Calculated properties

When monoclinic V2AuTe6 (space group C2/m) is calculated with r²SCAN+rVV10, the elastic tensor component C46 is -5.9 GPa.
When monoclinic K3PuO4(OH)2·2H2O (space group P21/c) is calculated with r2SCAN meta-GGA, the elastic tensor component C11 is 70.7 GPa, the elastic tensor component C12 is 18.0 GPa, the elastic tensor component C13 is 36.7 GPa, the elastic tensor component C22 is 58.7 GPa, the elastic tensor component C23 is 11.2 GPa and the elastic tensor component C33 is 58.3 GPa.
We ran r²SCAN+rVV10 on C6H8CuIN2 (space group P21/c) and found that its elastic tensor component C44 is 7.5 GPa, its elastic tensor component C55 is 6.3 GPa, its elastic tensor component C66 is 2.9 GPa, its elastic tensor component C15 is -5.3 GPa, its elastic tensor component C25 is 1.6 GPa and its elastic tensor component C35 is -0.3 GPa.
When YSc2MgO (space group P4/mmm) is calculated with r2SCAN meta-GGA, the elastic tensor component C11 is 134 GPa, the elastic tensor component C12 is 67.4 GPa, the elastic tensor component C13 is 45.3 GPa, the elastic tensor component C33 is 163 GPa, the elastic tensor component C44 is 64.8 GPa and the elastic tensor component C66 is 79.2 GPa.
When mullite-type Ga2Fe2Bi2O9 is calculated with r²SCAN+U, the elastic tensor component C11 is 129 GPa, the elastic tensor component C12 is 71.5 GPa, the elastic tensor component C13 is 56.4 GPa, the elastic tensor component C22 is 153 GPa, the elastic tensor component C23 is 63.6 GPa and the elastic tensor component C33 is 199 GPa.
We ran r2SCAN meta-GGA on rhombohedral Ba7InB6O18 (space group R-3) and found that its elastic tensor component C11 is 89.5 GPa, its elastic tensor component C12 is 36.7 GPa, its elastic tensor component C13 is 53.1 GPa, its elastic tensor component C33 is 135 GPa, its elastic tensor component C44 is 28.8 GPa and its elastic tensor component C14 is -5.3 GPa.
We ran r2SCAN meta-GGA on rhombohedral Y8C3OSe3 (space group R-3m) and found that its elastic tensor component C11 is 187 GPa, its elastic tensor component C12 is 56.3 GPa, its elastic tensor component C13 is 57.1 GPa, its elastic tensor component C33 is 167 GPa, its elastic tensor component C44 is 74.3 GPa and its elastic tensor component C14 is -18.5 GPa.
We ran r²SCAN+U on YMnFeO5 (space group Pbam) and found that its elastic tensor component C11 is 224 GPa, its elastic tensor component C12 is 122 GPa, its elastic tensor component C13 is 129 GPa, its elastic tensor component C22 is 365 GPa, its elastic tensor component C23 is 114 GPa and its elastic tensor component C33 is 367 GPa.
We ran r²SCAN+U on alpha-FeNaO2 (space group R-3m) and found that its elastic tensor component C11 is 278 GPa, its elastic tensor component C12 is 90.5 GPa, its elastic tensor component C13 is 55.2 GPa, its elastic tensor component C33 is 212 GPa, its elastic tensor component C44 is 65.0 GPa and its elastic tensor component C14 is 3.8 GPa.
We ran r²SCAN+rVV10 on monoclinic CrCuBaTe3 (space group P21/m) and found that its elastic tensor component C11 is 44.8 GPa, its elastic tensor component C12 is 29.7 GPa, its elastic tensor component C13 is 32.8 GPa, its elastic tensor component C22 is 96.9 GPa, its elastic tensor component C23 is 22.5 GPa and its elastic tensor component C33 is 84.7 GPa.
We ran r2SCAN meta-GGA on rhombohedral AuPt4 (space group R-3m) and found that its elastic tensor component C11 is 331 GPa, its elastic tensor component C12 is 209 GPa, its elastic tensor component C13 is 202 GPa, its elastic tensor component C33 is 306 GPa, its elastic tensor component C44 is 27.9 GPa and its elastic tensor component C14 is -5.6 GPa.
We ran r2SCAN meta-GGA on tetragonal IrRuCaSi2 (space group I-4m2) and found that its elastic tensor component C11 is 277 GPa, its elastic tensor component C12 is 105 GPa, its elastic tensor component C13 is 80.7 GPa, its elastic tensor component C33 is 189 GPa, its elastic tensor component C44 is 74.8 GPa and its elastic tensor component C66 is 130 GPa.
When monoclinic GaNa3Se3 (space group P21/c) is calculated with r²SCAN+rVV10, the elastic tensor component C46 is 3.5 GPa.
When FeAs4 (space group C2/m) is calculated with r2SCAN meta-GGA, the elastic tensor component C11 is 258 GPa, the elastic tensor component C12 is 43.9 GPa, the elastic tensor component C13 is 58.2 GPa, the elastic tensor component C22 is 198 GPa, the elastic tensor component C23 is 62.2 GPa and the elastic tensor component C33 is 207 GPa.
We ran r2SCAN meta-GGA on Ir3Te2Se6 (space group R-3) and found that its elastic tensor component C11 is 158 GPa, its elastic tensor component C12 is 54.7 GPa, its elastic tensor component C13 is 51.3 GPa, its elastic tensor component C33 is 140 GPa, its elastic tensor component C44 is 71.2 GPa and its elastic tensor component C14 is 12.2 GPa.
When monoclinic LaAs5 (space group P21/m) is calculated with r2SCAN meta-GGA, the elastic tensor component C11 is 71.4 GPa, the elastic tensor component C12 is 36.7 GPa, the elastic tensor component C13 is 34.9 GPa, the elastic tensor component C22 is 135 GPa, the elastic tensor component C23 is 17.5 GPa and the elastic tensor component C33 is 109 GPa.
When triclinic C18H16CoN6O2S2 (space group P-1) is calculated with r²SCAN+rVV10, the elastic tensor component C44 is 9.3 GPa, the elastic tensor component C55 is 14.0 GPa, the elastic tensor component C66 is 4.0 GPa, the elastic tensor component C14 is -5.4 GPa, the elastic tensor component C15 is 21.6 GPa and the elastic tensor component C16 is -7.0 GPa.
When triclinic AlSeCl7 (space group P1) is calculated with r²SCAN+rVV10, the elastic tensor component C11 is 23.7 GPa, the elastic tensor component C12 is 9.1 GPa, the elastic tensor component C13 is 7.0 GPa, the elastic tensor component C22 is 22.2 GPa, the elastic tensor component C23 is 7.4 GPa and the elastic tensor component C33 is 22.8 GPa.
We ran r2SCAN meta-GGA on spinel SnInCuS4 (space group Imma) and found that its elastic tensor component C11 is 140 GPa, its elastic tensor component C12 is 37.2 GPa, its elastic tensor component C13 is 64.5 GPa, its elastic tensor component C22 is 129 GPa, its elastic tensor component C23 is 63.3 GPa and its elastic tensor component C33 is 108 GPa.
When triclinic C9H11BrN2O3 (space group P-1) is calculated with r²SCAN+rVV10, the elastic tensor component C45 is 1.9 GPa, the elastic tensor component C46 is 0.4 GPa and the elastic tensor component C56 is 0.8 GPa.
We ran r2SCAN meta-GGA on monoclinic TaScO4 (space group P21/c) and found that its elastic tensor component C46 is -51.7 GPa.
We ran r²SCAN+U on tetragonal CrGeMoO6 (space group P42nm) and found that its elastic tensor component C11 is 333 GPa, its elastic tensor component C12 is 211 GPa, its elastic tensor component C13 is 175 GPa, its elastic tensor component C33 is 469 GPa, its elastic tensor component C44 is 140 GPa and its elastic tensor component C66 is 239 GPa.
In the lab, Mg2Ge (Fm-3m) shows a C11 of 118 GPa (single crystal, 298 K, adiabatic), a C12 of 23 GPa (sound velocities) and a C44 of 46.5 GPa (sound velocities). When antifluorite Mg2Ge is calculated with r2SCAN meta-GGA, the elastic tensor component C11 is 124 GPa, the elastic tensor component C12 is 21.5 GPa and the elastic tensor component C44 is 48.5 GPa.
We ran r2SCAN meta-GGA on orthorhombic Rh2Co3Ca2B4 (space group Fmmm) and found that its elastic tensor component C44 is 106 GPa, its elastic tensor component C55 is 102 GPa and its elastic tensor component C66 is 98.2 GPa.